Calculated properties

Q: What does DFT (r2SCAN) give for Y3Al4Si5 [R-3m]?
A: The volume is 20.9 Å³ per atom.

Q: What does DFT (r2SCAN) give for pyrite-type PtAs2 (temperature: 300, doping: 20)?
A: The calculated band gap with spin-orbit coupling, negative for an overlap is 0.29 eV.

Q: What does DFT (r2SCAN) give for Zr26Ni27Sn26Sb [F-43m]?
A: The volume is 19.2 Å³ per atom.

Task: estimate the DFT (r2SCAN) result for the neutral Ni vacancy (VNi) in W2NiPt3 [Pmma] (in the nickel-rich limit).
Answer: defect formation energy 1.83 eV

Q: What does DFT-PBEsol give for BaZnO2 [P3121]?
A: The net moment is 0.00 μB per atom.

Q: What does DFT (r2SCAN) give for CaMg(O2)2 [C2]?
A: The density is 3.28 g/cm³, the energy above competing phases is 183 meV/atom and the cohesive energy is 4.42 eV/atom.

Q: What does r2SCAN+rVV10 give for BaCd2ZnTe4 [I-42m]?
A: The volume is 32.6 Å³ per atom.

Q: What does HSE06 (on a learned potential's structures, which DFT didn't relax again where its forces were small, with any size correction from that potential's own relaxations, and in HSE06's lattice) give for β-Ga2O3?
A: The migration barrier for interstitial H in all three directions, by HSE06 is 1.28 eV.

Task: estimate the DFT (r2SCAN) result for Ba6Ga12O23(O2) [C2].
Answer: density 5.09 g/cm³, energy above competing phases 28 meV/atom and cohesive energy 5.10 eV/atom

Q: What does DFT (r2SCAN) give for DyTm3O6 [Ibca]?
A: The density is 8.94 g/cm³ and the energy above competing phases is 3 meV/atom.

Task: estimate the r2SCAN+U result for BaSnF4 [P4/nmm].
Answer: shear modulus 17 GPa and Young's modulus 42 GPa

Task: estimate the DFT (r2SCAN) result for the Ca3ScAlSiS8 (100) surface [P21/c] (remark: perhaps lowered by a distortion).
Answer: surface energy 0.47 J/m²

Task: estimate the DFT-PBEsol result for CsRb3InHf2ZrSbO12 [P3m1].
Answer: net moment 0.00 μB per atom

Task: estimate the DFT (r2SCAN) result for Ta3W2Ni4 [I4/mmm].
Answer: net moment 0.00 μB per atom

Task: estimate the DFT (r2SCAN) result for the La6Ni2Bi (110) surface [Immm] (nonmagnetic calculation).
Answer: work function 3.24 eV

Task: estimate the DFT (r2SCAN) result for KWO3F [P21/m].
Answer: density 5.02 g/cm³, energy above competing phases 13 meV/atom and cohesive energy 5.59 eV/atom

Task: estimate the DD-RSH-CAM with spin-orbit coupling result for delta-BiB3O6.
Answer: calculated band gap 5.50 eV
When BiB3O6 (C2) is measured, the band gap is 4.55 eV (single crystal).

Task: estimate the r2SCAN+rVV10 result for CsSr5N10 [P4/nmm].
Answer: density 4.05 g/cm³, energy above competing phases 34 meV/atom, cohesive energy 4.30 eV/atom and states at Fermi level 0.21 per eV per atom

Q: What does DFT (r2SCAN) give for the (110) surface of GaBAs2 [I-42d]?
A: The surface energy is 0.91 J/m².

Task: estimate the r2SCAN+rVV10 result for L10 PdAg [P4/mmm].
Answer: bulk modulus 151 GPa

Task: estimate the DFT (r2SCAN) result for LiSn4Se8 [R3m].
Answer: bulk modulus 28 GPa

Q: What does r2SCAN+U give for TiV2O6 [Cm]?
A: The volume is 10.9 Å³ per atom.

Task: estimate the r2SCAN+U+rVV10 result for Cr5Si2O12 [P-1].
Answer: barrier to sliding 3.89 meV/Å²

Task: estimate the DFT (r2SCAN) result for an interstitial C atom (C_i) in NaCaPd6 [P4/mmm].
Answer: binding energy of one added C atom 0.26 eV and volume that one added C atom takes up 7.5 Å³

Q: What does DFT (r2SCAN) give for Li2Ca2Sn2Te5 [P-3m1]?
A: The volume is 30.0 Å³ per atom.

Q: What does DFT (r2SCAN) give for a neutral S vacancy in NaBa2Sr2SiS4 [P-42m] (S-rich)?
A: The defect formation energy is 4.80 eV.

Task: estimate the DFT (r2SCAN) result for VAl [P4/mmm].
Answer: largest atomic moment 1.73 μB, magnetisation 0.00 T, size of the spin polarisation at Fermi level 0.00 % and lead of parallel spins over the best other order -45 meV per magnetic atom

Q: What does G0W0 from r2SCAN give for HgCdIn4Se8 [F-43m] (start: r²SCAN)?
A: The least direct gap by G0W0 from r2SCAN is 0.90 eV and the excess of the least direct gap over the band gap by G0W0 from r2SCAN is 0.22 eV.

Q: What does r2SCAN+rVV10 give for K7Sc8SbSe18 [C2/m]?
A: The energy of formation is -1.71 eV per atom.

Q: What does HSE06+D3 give for AuSO4 [Pbca]?
A: The energy of formation is -0.83 eV per atom.

Q: What does DFT (r2SCAN) give for V4B3N [Cmcm]?
A: The shear modulus is 235 GPa and the Young's modulus is 549 GPa.

Task: estimate the DFT (r2SCAN) result for MgTi2ON2 [I4/mmm].
Answer: density 4.80 g/cm³, energy above competing phases 28 meV/atom, cohesive energy 6.17 eV/atom and states at Fermi level 0.23 per eV per atom